DFT results

* rhombohedral ordered CdS₀.₅Se₀.₅ in No. 166: PBEsol volume 21.1 Å³/atom
* orthorhombic hafnium tin oxide HfSnO₄ in No. 51: PET-MAD-S 1.6 (machine-learned potential) volume 20.3 Å³/atom
* AuHgPbP2 in Cm: PBEsol formation energy -0.03 eV/atom
* orthorhombic calcium cadmium oxide Ca₃CdO₄ in No. 65, under uniaxial strain of -1.5% in the [100] direction: PBEsol (remark: without LO-TO splitting) highest zone-center phonon frequency 472 cm-1
* trigonal B₂NP in No. 164, under 3 GPa pressure: r²SCAN+rVV10 density of states within about 0.2 eV of the Fermi level 0.088 states/eV per atom
* tetragonal ordered Hf₀.₇₅Zr₀.₂₅Se₂ in No. 111: PBEsol volume 23.0 Å³/atom
* tetragonal yttrium palladium germanide YPd₃Ge in No. 99: PBEsol density of states within about 0.2 eV of the Fermi level 0.538 states/eV per atom, shear modulus (Hill average) 48.39 GPa, Young's modulus (Hill average) 129.0 GPa, elastic constant C11 179.6 GPa, elastic constant C12 84.11 GPa, elastic constant C13 107.5 GPa
* orthorhombic cadmium indium aluminum oxide CdInAlO₄ in No. 74, +1.5% biaxial strain parallel to (001): optB86b-vdW mean electron effective mass 0.21 m_e
* monoclinic ordered Cd₀.₅Zn₀.₅S in No. 8, under uniaxial strain of +1% in the [001] direction: PBEsol volume 21.8 Å³/atom
* WMoS3Se in Cm, +3% biaxial strain in the (100) plane: r²SCAN+rVV10 theoretical band gap 0.30 eV
* monoclinic Zn₂As₂O₇ in No. 12: PBE mean electron effective mass 0.27 m_e
* monoclinic ordered LiGa₀.₅In₀.₅O₂ in No. 12: PBEsol density 5.483 g/cm³, mean distance to the nearest neighbour 2.045 Å, lattice constant a 9.902 Å, lattice constant b 3.023 Å, lattice constant c 5.366 Å, β of the conventional cell 98.20 °
* Hg2SSe in P63mc: PBEsol bulk modulus 55 GPa
* tetragonal strontium hafnium niobium oxide Sr₂HfNbO₆ in No. 123: PBE volume 13.8 Å³/atom
* hexagonal Ti₆InPb intermetallic in No. 187, -3% biaxial strain parallel to (112̄0): LDA density of states within about 0.2 eV of the Fermi level 1.071 states/eV per atom, energy relative to the unstrained cell 15.24 meV/atom, mean in-plane stress, positive in tension -2.635 GPa
* GaB3SbAs3 in R3m: PET-OMat-S (machine-learned potential) shear modulus (Hill average) 67.83 GPa, Young's modulus (Hill average) 164.3 GPa, elastic constant C11 199.7 GPa, elastic constant C12 54.12 GPa, elastic constant C13 38.65 GPa, elastic constant C33 192.8 GPa
* PtCo2NiSi8 in C2/m: r2SCAN density 6.185 g/cm³, mean distance to the nearest neighbour 2.301 Å, lattice constant a 12.76 Å, lattice constant b 3.809 Å, lattice constant c 6.673 Å, β of the conventional cell 99.17 °
* Zn2STe in P3m1: HSE06 theoretical smallest direct gap 1.279 eV
* rhombohedral ScYAlInO₆ in No. 146: PBE (remark: doubtful) hole mass (harmonic mean over directions) 2.634 m_e
* trigonal ordered NbW₀.₅Mo₀.₅S₄ in No. 156, (0001) plane strained biaxially by +3%, remaining dimensions unchanged: PBE+D3(BJ) energy relative to the unstrained cell 24.59 meV/atom, mean in-plane stress, positive in tension 7.205 GPa
* cubic ytterbium tin oxide Yb₃SnO in No. 221: PBE volume 22.1 Å³/atom; vs expt.: volume = 22.63 Å³/atom (diffraction)
* V2Cr2O5F7 in C2: r2SCAN theoretical gap between filled and empty bands at the mesh's k-points, which can be wider than the band gap (0 if under 0.1 eV) 0.92 eV
* SiGe in R-3m: GFN1-xTB (tight binding) bulk modulus 77 GPa
* CdZnTe2 in R3m, +2% uniaxial strain along [11-20]: GLLB-SC mean electron effective mass 0.08 m_e
* Ni in Fm-3m: r2SCAN bulk modulus 218 GPa; vs expt.: bulk modulus = 186 GPa
* orthorhombic titanium tungsten tantalum silicide TiW₂TaSi₄ in No. 25: r2SCAN volume 15.1 Å³/atom
* Ge4Si3C3 in R3m, at 3 GPa: rev-vdW-DF2 density of states within about 0.2 eV of the Fermi level 0.246 states/eV per atom
* BaAg2Se2 in I4/mmm, +2% biaxial strain in the (001) plane: PBE lowest optical phonon at the zone centre (negative if imaginary) 44.80 cm⁻¹
* tetragonal Rh₂Ni₇Cu₁₉ intermetallic in No. 99: PBE formation energy 0.03 eV/atom
* Y3Ge6N11 in P4bm, +1.5% biaxial strain in the (001) plane, other dimensions held: PET-OMAD-S+D3(BJ) (machine-learned potential) energy relative to the unstrained cell 3.183 meV/atom, mean in-plane stress, positive in tension 2.684 GPa
* Ba2YbRuO6 in Fm-3m: MACE-MPA-0 (machine-learned potential) volume 14.7 Å³/atom
* NaSr2LaTi4O12 in P-42m, -1.6% biaxial strain in the (001) plane: revPBE+U energy relative to the unstrained cell 5.515 meV/atom, mean in-plane stress, positive in tension -4.603 GPa